Computed values

At the r2SCAN level, TaWC2 in P63mc shows a volumetric mass density of 14.97 g/cm^3, a decomposition energy (negative if stable) of 66 meV atom⁻¹, an atomization energy per atom of 8.15 eV/atom and an electronic density of states at the Fermi level N(EF) of 0.13 per eV per atom. According to r2SCAN, Ta2Mn2Fe in I4/mmm has a volumetric mass density of 11.66 g/cm^3, an atomization energy per atom of 5.40 eV/atom and an electronic density of states at the Fermi level N(EF) of 0.50 per eV per atom. In the lab, CdCr2S4 (Fd-3m) shows a highest zone-centre phonon of 396 cm⁻¹ (cubic spinel, single crystal, Raman scattering). At the PBEsol+U level, spinel cadmium chromium sulfide (remark: without LO-TO splitting) shows a top zone-centre optical mode of 374 cm^-1. At the r2SCAN level, LiGePS in Pca21 shows a volumetric mass density of 2.90 g/cm^3, a decomposition energy (negative if stable) of 18 meV atom⁻¹ and an atomization energy per atom of 3.62 eV/atom. At the r2SCAN level, SrNi2P2 in I4/mmm shows a B0 of 81 GPa. At the r2SCAN level, Cs2KP in P63/mmc shows a calculated E_gap of 0.5 eV. According to r2SCAN, NaNi2Se2 in I4/mmm (remark: the magnetic order is undecided) has a max. atomic moment of 0.88 μ_B, a magnetization of 0.27 T, an absolute spin polarisation at the Fermi level of 3 % and an E(lowest non-FM order) − E(FM) of 0.0 meV per magnetic atom. At the r2SCAN level, ZnPtO2 in P42/mmc shows a magnetization M of 0.0 μB per atom. At the r2SCAN level, CaCu3Fe4O12 in Im-3 shows a max. atomic moment of 3.58 μ_B, a magnetization of 0.80 T, an absolute spin polarisation at the Fermi level of 56 % and an E(lowest non-FM order) − E(FM) of 127 meV per magnetic atom. At the r2SCAN level, NaBa2RhO6 in Imm2 shows an average volume per atom of 14 Å³/atom. According to PBE, NaMnSn2S6 in P312 has a formation energy per atom of -0.6 eV/atom. According to PBE, magnesium aluminate spinel in Fd-3m has a magnetization M of 0.0 μB per atom. Experiment gives MnS2 (Pa-3) a volume of 18.76 Å³/atom (diffraction). According to PBE, MnS2 (manganese disulfide) in P21/m has an average volume per atom of 21 Å³/atom. At the r2SCAN+rVV10 level, BaAs2P in C2/m shows an average volume per atom of 27 Å³/atom. According to r2SCAN, TmRu3B2 in P6/mmm (remark: 4f moments left out) has a magnetization M of 0.0 μB per atom. At the r2SCAN+rVV10 level, PbU2O4Cl4 in P21/m shows a modulus of rigidity of 26 GPa and a Young's modulus of 65 GPa. According to r2SCAN+U, CuFeF5 in C2 (remark: the magnetic order is undecided) has a magnetization M of 0.6 μB per atom. At the HSE06 level, Cs2AgScI6 in Fm-3m shows a calculated E_gap of 3.1 eV. As measured, CoF3 (P321) has a volume of 12.25 Å³/atom (diffraction). According to r2SCAN+U, CoF3 (cobalt trifluoride) in R-3c (nonmagnetic calculation) has an average volume per atom of 10 Å³/atom. According to r2SCAN, K2CoI4 in P-421c has a calculated E_gap of 1.9 eV. At the r2SCAN level, NaLuS2 (sodium lutetium sulfide) in I41/amd shows a volumetric mass density of 5.16 g/cm^3 and an atomization energy per atom of 4.88 eV/atom. At the r2SCAN+U level, Na4Ni5O10 in C2/m shows a volumetric mass density of 4.68 g/cm^3 and a decomposition energy (negative if stable) of 12 meV atom⁻¹. According to r2SCAN, GdPd2Ga3 in P6/mmm has an average volume per atom of 17 Å³/atom. Experimentally, CaAl2O4 (orthorhombic) has a density of 2.98 g/cm³ (single crystal). According to r2SCAN, CaAl2O4 (monocalcium aluminate) in R3m has a volumetric mass density of 1.97 g/cm^3, a decomposition energy (negative if stable) of 163 meV atom⁻¹ and an atomization energy per atom of 6.11 eV/atom.